First-principles data

Formula	Symmetry	System	Method	ΔHf [eV/atom]	measured
CaTiP2O6	P-1, #2	-	r2SCAN+U	-2.79	-
hafnium disilicide	P21/m, #11	no spin	r2SCAN	-0.40	-
Mn16Be8AlSi23	P4mm, #99	-	r2SCAN	-0.26	-
Na3LiFe4O12	R3, #146	-	r2SCAN	-1.51	-
TiRu2O6	I4/mmm, #139	-	r2SCAN	-1.69	-
Ag2TeO3	P21/c	-	r2SCANh	-0.64	-
Y2Cr2S5	Pbam, #55	-	r2SCAN+rVV10	-1.67	-
SrMn(CO3)2	R-3c, #167	-	r2SCAN+U	-2.18	-
Ag2InAlO4	C2/m, #12	-	r2SCAN	-1.68	-
NiPd6Se4	P21212, #18	-	r2SCAN	-0.25	-
Mg3Ga2O4	P-3m1, #164	-	r2SCAN	-2.21	-
t-lithium iron dioxide	Pna21, #33	-	r2SCAN+U	-1.94	LiFeO2 (alloy, Fm-3m): formation enthalpy -750.7 kJ/mol (solution calorimetry)
LaCu2InO5	Pc, #7	-	r2SCAN	-1.83	-
silicon(IV) sulfide	Fd-3m, #227	-	r2SCAN+rVV10	-0.63	SiS2 (Ibam): formation enthalpy -250.6 kJ/mol (298 K)
TiBN2	Pca21, #29	-	r2SCAN	-1.55	-
Y2AgIn2	Pmc21, #26	-	r2SCAN	-0.51	-
SrScSiBO6	P21/c, #14	-	r2SCAN	-3.22	-
Sr2HI2	P-4m2, #115	-	rev-vdW-DF2	-1.22	-
CaYPTe	R3m, #160	-	r2SCAN+rVV10	-1.79	-
GdV	P4/nmm	-	r2SCAN	0.18	-
CuBS2	Pmc21, #26	-	r2SCAN	-0.40	-
CoFeIn2GaO7	P63mc, #186	-	r2SCAN+U	-1.82	-
Ca9La3Ni3Ti5TaN18	Fmm2, #42	-	r2SCAN	-1.36	-
CdAlSbSe	Pca21, #29	-	r2SCAN+rVV10	-0.51	-